With r2SCAN+D4, we obtain for LiAlAsCl7 in P6_3mc, No. 186 a density of 2.12 g/cc.
In experiments on ScAg (Pm-3m), the volume is 19.86 Å³/atom (diffraction). Calculations on B2 ScAg in Pm-3m with DFT (r2SCAN) yield an average volume per atom of 20 Å^3/atom.